First-principles data

Crystal	Space group	Case	measured	Method	Remark	Result
HfTaN₂	P6̄m2, No. 187	at 6 GPa	-	SevenNet-0 (machine-learned potential)	-	V/N 11 Å3/atom
Na2GeO3	Cmc21	-	-	DFT-LDA	doubtful: it includes the strain energy of another functional's geometry	ΔEf -2.0 eV atom⁻¹
SnReS₄	P2/m, No. 10	-	-	rev-vdW-DF2	-	V/N 20 Å3/atom
sodium manganese dioxide (NaMnO₂)	P1̄, No. 2	-0.5% uniaxial strain along [001]	unstrained NaMnO2 (P-1): ordered moment 2.92 μB (for Mn, neutron powder diffraction)	HSE03	-	largest single-site spin moment (m_max) 3.296 Bohr magnetons
CuSbI₄	P2/m, No. 10	-	-	DFT-LDA	doubtful	hole effective mass (harmonic mean over directions) 0.989 m_0
tricadmium silicate (Cd₃SiO₅)	P4/nmm, No. 129	+1% biaxial strain in the (001) plane, other dimensions held	-	GGA-PBEsol	-	strain-induced change in total energy 1.905 meV/atom; average in-plane stress (tensile positive) 2.652 GPa
strontium aluminum niobate (Sr₂AlNbO₆)	P4/mmm, No. 123	-	-	r²SCAN	doubtful	hole effective mass (harmonic mean over directions) 1.371 m_0
β-lead fluoride	-	-	static permittivity 29.3 (cubic, temperature doubtful, printed as about 20 K)	GGA-PBE	-	static dielectric constant ε0 35